IrC$_{2}$ (Immm) | MS2 | calculated band gap 0.00 eV
In$_{2}$BaO$_{4}$ (P2$_{1}$/m) | HSE | calculated band gap 3.74 eV [experimental value: In2BaO4 (monoclinic, P21/c): band gap = 2.8 eV (powder, diffuse reflectance)]
Pt$_{2}$CdZnMg$_{2}$O$_{8}$ (Imm2) | mBEEF | calculated band gap 1.49 eV
CaLuS2 (P63/mmc) | HSE | calculated band gap 0.00 eV
Si$_{2}$Se$_{3}$S (C2) | RS-DDH | calculated band gap 3.64 eV
silicon (C2/m), uniaxial strain ∥ [100]: -1% | HSE | calculated band gap 0.77 eV [experimental value: unstrained Si (α): band gap = 1.1 eV]
Ag$_{2}$Ba$_{2}$S$_{2}$Se (C2/m), +3% (001) biaxial strain, out-of-plane dimension fixed | HSE | calculated band gap 2.00 eV
SnMg (Pm$\bar{3}$m) | HSE | calculated band gap 0.00 eV
PbScMg$_{2}$ (P4/mmm) | HSE | calculated band gap 0.00 eV
SnHf$_{2}$Mg (P4/mmm) | r²SCAN | calculated band gap 0.00 eV
Th$_{4}$N$_{4}$Cl$_{3}$F (Cm) | HSE | calculated band gap 3.11 eV
GaFe$_{3}$Si$_{2}$ (P6/mmm), +1.6% equibiaxial strain in (0001) | PBEsol+DMFT | calculated band gap 0.00 eV